When Li2MoO4 (R-3) is measured, the volume is 13.49 Å³/atom (150 K, diffraction). According to r2SCAN+U+rVV10, cubic Li₂MoO₄ (lithium molybdate) (space group Fd-3m) has an average volume per atom of 10.5 Å^3/atom.

At the r²SCAN level, monoclinic LiCu₃AlSbO₆ (space group C2) shows an average volume per atom of 11.0 Å^3/atom.